Formula; Space group; Theory; Remark; Volume [Å3/atom]; lab value
triclinic GeAsF5; No. 1; LDA; -; 12.9; -
tetragonal TiCoAl5; No. 123; PET-OMat-S (machine-learned potential); -; 15.4; -
CdSiP2; I-42d; PET-OMAD-S (machine-learned potential); -; 20.9; -
tetragonal In2BiSb; No. 115; GAM; -; 41.1; -
rhombohedral RbScS2; No. 166; PET-OMat-S (machine-learned potential); -; 24.7; volume 23.98 Å³/atom (293 K, diffraction)
rhombohedral BaNiCu2; No. 166; PET-OMat-S (machine-learned potential); -; 21.1; -
Ti2Ge; P-62m; CHGNet 0.3.0 (machine-learned potential); -; 16.4; -
monoclinic PdRh2PtAg2; No. 12; MACE-MPA-0 (machine-learned potential); -; 15.8; -
trigonal MgLaPt2Al2; No. 164; r²SCAN; -; 19.8; -
monoclinic Zr4I8Br3Cl; No. 8; HSE06+D3; -; 38.7; -
tetragonal SmScSi; No. 139; PET-OMat-S (machine-learned potential); -; 23.8; volume 23.48 Å³/atom (diffraction)
HfZr3N4; P4/mmm; r²SCAN; -; 11.9; -
triclinic Zn5HgSe6; No. 1; PET-OMat-S+D3(BJ) (machine-learned potential); -; 21.3; -
ZnSnPBi; Cc; PET-MAD-S 1.6 (machine-learned potential); -; 27.9; -
monoclinic Y3Sc5C2N2S4; No. 8; HSE; -; 16.0; -
Hf3ZrCo4Zn2; C2; GGA-PBEsol; doubtful: it relaxed to a cell whose proportions differ from the given one's by over 8%; 15.0; -
monoclinic Mg4Ti2SiGeN8; No. 6; HSE; -; 11.7; -
monoclinic La8Sb4AsS3; No. 12; r²SCAN; -; 31.0; -
tetragonal Ir4Ni4Pd; No. 139; r2SCAN+rVV10; -; 12.7; -
rhombohedral BaLaAsSe; No. 160; MACE-MPA-0 (machine-learned potential); -; 33.4; -
monoclinic Sr2Mo3WS12; No. 5; GGA-PBEsol; -; 22.8; -
triclinic Ga7N3Sb2As2; No. 1; PET-OMAD-S (machine-learned potential); -; 18.1; -
monoclinic MoW4Al; No. 12; GGA-PBEsol; -; 15.5; -
tetragonal Rh2ZnIn2; No. 127; GGA-PBEsol; -; 16.9; -